Li₂TiO₃ [Cmmm]; WC; formation energy from the elements -2.78 eV atom⁻¹; vs observed: Li2TiO3 (C2/c): formation enthalpy = -1670.7 kJ/mol (298.15 K)
KHS [P21/m], +1.2% biaxial strain in the (001) plane; r2SCAN; distance from H to its farthest first-shell neighbor 1.345 Å; strain along the (001) plane normal -0.395 %
Ba₂Sr₂Zn [P4/mmm]; r2SCAN; V/N 53.6 Å^3/atom
Rh₂NiSb [I4/mmm]; LDA; total magnetic moment per atom 0.00 μ_B/atom
CsFeF₆ [R3̄m], keeping the CsOsF₆ lattice; HSE06; lowest Γ-point phonon frequency excluding acoustic modes (imaginary reported as negative) 21.63 1/cm
MgBi₂O₆ [C2/m]; HISS+SOC; calculated bandgap 2.62 eV; vs observed: MgBi2O6 (trirutile, P42/mnm): band gap = 1.66 eV (powder, UV-Vis diffuse reflectance)
Ga₂C [P3̄m1]; WC; DOS within ~0.2 eV of E_F 0.206 states/eV per atom; Fermi velocity averaged over the Fermi surface 8.720 10⁵ m/s
AuPd [Pmmn], keeping the AuCu lattice; LDA; calculated bandgap 0.00 eV
YCo₂Sn [Fm3̄m]; HSE06; calculated bandgap 0.00 eV
YAu₂Mg₂ [I4/mmm]; PET-MAD-S 1.6 (machine-learned potential) (remark: without LO-TO splitting); highest phonon wavenumber at q = 0 (without LO–TO splitting) 333 1/cm
Y₃InO [Pm3̄m]; HSE12s; DOS within ~0.4 eV of E_F 0.584 states/eV per atom
Ti3S2Se4 [P-3m1]; rev-vdW-DF2; DOS within ~0.2 eV of E_F 0.301 states/eV per atom; Hill shear modulus 27.25 GPa; Young's modulus E in the Hill approximation 66.77 GPa; c11 123.8 GPa; c12 27.61 GPa; c13 15.82 GPa
O1-NiO₂; PBEsol+DMFT; largest lasting magnetic moment of any d shell in the paramagnetic regime 0.041 μ_B; instantaneous d-shell moment (maximum over sites) 1.191 μ_B
LaCuTe [P4/nmm]; WC; DOS within ~0.2 eV of E_F 0.190 states/eV per atom
SrCuPb [I4₁md], keeping the SrCuGe lattice; r2SCAN+SOC; DOS within ~0.2 eV of E_F 0.408 states/eV per atom
KRbSe [F-43m]; RPA@r2SCAN; formation energy from the elements -1.28 eV atom⁻¹